Q: What does DFT (PBEsol) give for Sr2ZrTiO6 in Fm-3m (+1% biaxial strain in the (111) plane)?
A: The V/N is 13.0 Å³ per atom.

Q: What does r2SCAN meta-GGA give for NaNCO in R3m?
A: The V/N is 13.9 Å³ per atom.
In experiments on it, the volume is 13.93 Å³/atom (diffraction).

Task: estimate the DFT (PBEsol) result for Al1 Ga3 In2 N6 in Cm (-1.5% biaxial strain parallel to (001)).
Answer: average electron effective mass 0.14 m_0

Task: estimate the HSE03 result for Ba1 Cu2 Ge1 O4 in P-3m1.
Answer: theoretical band-gap energy 0.00 eV

Q: What does DFT-LDA give for potassium thioantimonate (K3SbS4) in Cmc2_1 (ε_biax = +2% in the (001) plane, all other strains zero)?
A: The theoretical Eg (direct) is 1.909 eV.

Q: What does PET-OMAD-S (machine-learned potential) give for Be5 Zr1 in P6/mmm?
A: The V/N is 10.2 Å³ per atom.

Task: estimate the DFT (PBE) result for Sn4Ge2SeTe5 in P3m1 (-1.5% biaxial strain in the (0001) plane).
Answer: V/N 30.1 Å³ per atom

Q: What does SevenNet-0 (machine-learned potential) give for Ag1 Al2 Ti1 in P4/mmm (at 3 GPa) (remark: without LO-TO splitting)?
A: The ω_max(Γ) is 296 cm-1.

Task: estimate the r2SCAN meta-GGA result for Al1 Bi2 O6 Ti1 in R-3 (+1.2% biaxial strain parallel to (0001)).
Answer: near-Fermi-level density of states (DOS, window half-width ≈ 0.2 eV) 0.269 states/eV per atom

Q: What does DFT-LDA give for Al1 B2 N3 in Cmc2_1?
A: The theoretical band-gap energy is 4.30 eV.

Task: estimate the DFT-LDA result for VMn3O8 in Pmmm.
Answer: magnetic moment 0.27 Bohr magnetons per atom

Q: What does Tersoff (force field) give for Ge2Si in P3m1 (+1.5% biaxial strain in the (0001) plane)?
A: The strain energy is 5.801 meV per atom and the half-trace of the in-plane stress tensor (compression negative) is 2.786 GPa.